First-principles data

Formula & Symmetry & Case & measured & Functional & Remark & Result \\
\hline
Sr$_2$RuGa & R3m & at 4.5 gigapascals & - & OFR2 & - & calculated E$_{gap}$ 0.00 eV \\
PoTeSe$_4$ & C2 & - & - & optPBE-vdW & - & volume 30.1 Å^3/atom \\
Na$_4$AuHCl$_2$ & P2/m & - & - & DFT (PBEsol) & - & isotropic shear modulus μ (Hill approximation) 11.54 GPa; polycrystalline Young's modulus (Hill) 29.54 GPa; ν$_{VRH}$ 0.281; isotropic aggregate V$_P$ 3.318 km s⁻¹; transverse sound velocity v$_t$ of the polycrystalline aggregate 1.833 km s⁻¹ \\
ZrTeS$_4$ & P2/m & - & - & r2SCAN+D3(BJ) & - & min. optical phonon freq. at Γ (imag. as negative) 32.75 1/cm \\
Cs$_3$F$_2$Br & P$\bar{3}$m1 & - & - & DFT (PBEsol) & - & static dielectric constant κ 9.0 \\
MgLaZn & P$\bar{6}$2m & - & - & vdW-DF-cx & - & volume 24.1 Å^3/atom \\
Sn$_3$SSe$_3$Te$_2$ & P3m1 & constrained to the Pt$_3$SSe$_3$Te$_2$ lattice & - & r2SCAN+D3(BJ) & - & mean density of states in a window of roughly ±0.2 eV centred on E$_F$ 0.250 states/eV per atom \\
LiAgB$_2$Se$_4$ & I$\bar{4}$ & constrained to the LiAgB$_2$S$_4$ lattice & - & DFT (PBEsol) & - & min. optical phonon freq. at Γ (imag. as negative) 21.16 1/cm \\
BiNbO4 & C2/c & +1% biaxial strain in the (001) plane & unstrained BiNbO4 (P-1): volume 13.55 Å³/atom (diffraction) & HSE06 hybrid DFT & - & volume 13.2 Å^3/atom \\
RbLiO & F$\bar{4}$3m & - & - & HSE06+BSE & - & E$_B$ of the lowest-lying direct exciton 0.711 eV; E$_X$ (lowest bright state) 2.891 eV; lowest photon energy hν with α ≥ 10 μm⁻¹ 2.720 eV; spectral reflectance at 589 nm 13.71 %; n at 589 nm 2.176 \\
SnRuGe & F$\bar{4}$3m & - & - & DFT (PBEsol) & - & mean density of states in a window of roughly ±0.2 eV centred on E$_F$ 0.791 states/eV per atom; mean magnitude of the group velocity on the Fermi surface 4.710 10⁵ m/s; isotropic shear modulus μ (Hill approximation) 12.39 GPa; polycrystalline Young's modulus (Hill) 36.03 GPa; elastic constant C$_{11}$ 154.2 GPa; elastic constant C$_{12}$ 118.1 GPa \\
TiV2Si2C5 & P3m1 & - & - & r2SCAN meta-GGA & - & calculated E$_{gap}$ 0.00 eV \\
Li$_4$IClBr$_2$ & I$\bar{4}$ & - & - & DFT-LDA & - & volume 23.9 Å^3/atom \\
Ta$_2$Ti$_3$VC$_3$ & P3m1 & - & - & HSE06 hybrid DFT & - & mean density of states in a window of roughly ±0.2 eV centred on E$_F$ 0.523 states/eV per atom \\
rhombohedral Cd4SSeTe2 & No. 160 & - & - & HSE06 hybrid DFT & without LO-TO splitting & maximum zone-center phonon frequency (no LO-TO splitting) 268 1/cm \\
Ba$_2$Cd$_2$Au$_4$LiZn & C222 & - & - & HSE06 hybrid DFT & doubtful & mean density of states in a window of roughly ±0.2 eV centred on E$_F$ 0.370 states/eV per atom \\